| formula | space group | case | method | remark | calculated energy band gap [eV] | lab value |
|---|---|---|---|---|---|---|
| monoclinic ZrO₂ | P2₁/c | +0.75% biaxial strain in the (001) plane | r2SCAN | - | 4.1 | unstrained ZrO2 (P21/c): band gap 5.5 eV |
| GaAl₂As₂Sb | P3m1 | - | HSEsol | - | 0.6 | - |
| ordered Ga₀.₅Al₀.₅Bi | P4̄m2 | on the lattice of GaAlSb2 | PBE0 | - | 0.4 | - |
| Sb2SeTe2 | - | sheet, +1% uniaxial strain along a shortest lattice vector | LDA | - | 0.8 | - |
| ordered Ta₁.₅Nb₀.₅O₅ | Pm | -0.5% uniaxial strain along [010] | PBE | - | 1.9 | - |
| Ti₃Co₃Ge₂Si | P6̄ | at 12 GPa | r2SCAN | - | 0.0 | - |
| AuAgTl₆ | R3̄m | - | PBE | - | 0.0 | - |
| Hf₃Ni₂Si₃ | Cmcm | -0.8% biaxial strain in the (010) plane | r2SCAN | - | 0.0 | - |
| ordered Hg₀.₅Zn₀.₅S | P3m1 | +1.6% biaxial strain in the (0001) plane | PBE0@PBE | - | 2.0 | - |
| HfZrTi₂O₈ | Cm | - | HSE06 | doubtful: the cell may not be fully relaxed | 3.6 | - |
| Cu₂AlGaS₄ | I4̄ | -2% biaxial strain in the (001) plane | PBE+D3 | - | 1.2 | - |
| Zn₃STe₂ | C222 | +2.4% biaxial strain in the (001) plane, other dimensions held | HSE06@PBE | - | 1.9 | - |